We ran DFT (r2SCAN) on hexagonal CsHF2 [P6_3/mmc] and found that its mean atomic volume is 23 Å^3/atom. We ran r2SCAN-L on tetragonal Bi3Cd4Cs [P4/mmm] and found that its mean atomic volume is 34 Å^3/atom. We ran DFT (r2SCAN) on tetragonal CuPdLa2 [P4/mmm] and found that its formation energy per atom is -0.5 eV/atom. We ran PET-OMat-S (machine-learned potential) on Nb4CrFeB4 [P4/m] and found that its formation energy per atom is -0.6 eV/atom. When monoclinic Ni6Pt6CoFe [Cm] is calculated with EAM (force field), the mean atomic volume is 13 Å^3/atom. We ran rigid-ion Morse (force field) on orthorhombic TiBaO3 ([010], [100] shear strain component = +4.5%) (remark: doubtful) and found that its strain energy is 10.59 meV atom⁻¹ and its shear stress component is 5.883 GPa. When HfS2 [P63/mmc] is calculated with r2SCAN+D3(BJ), the theoretical minimum direct energy gap is 1.238 eV. We ran hybrid DFT (HSE06) on tetragonal ScNaCs2Cl6 [P4/mmm] (P4/mmm ordering, 33% unlike pairs) and found that its mass per unit volume is 2.971 g/cm^3 and its mean nearest-neighbor separation is 2.722 Å. We ran DFT (r2SCAN) on Mg2Y2Rh4SnSi3 [C2/m] (P-1 order with 46% unlike pairs) and found that its formation energy per atom is -0.9 eV/atom. When orthorhombic CoFeIr8 [Cmmm] is calculated with DFT (PBEsol), the magnetization M is 0.3 μ_B/atom. In the lab, Ba2BiTaO6 (R-3) shows a band gap of 3.2 eV (film, 40 nm, optical absorption). When Ba2BiTaO6 [C2/m] (+0.75% uniaxial strain along [001]) is calculated with evGW0@PBEsol, the theoretical minimum direct energy gap is 3.607 eV and the median energy of optical transitions is 8.034 eV. We ran EAM (force field) on FeCo3Pd3 [Imm2] and found that its mean atomic volume is 13 Å^3/atom.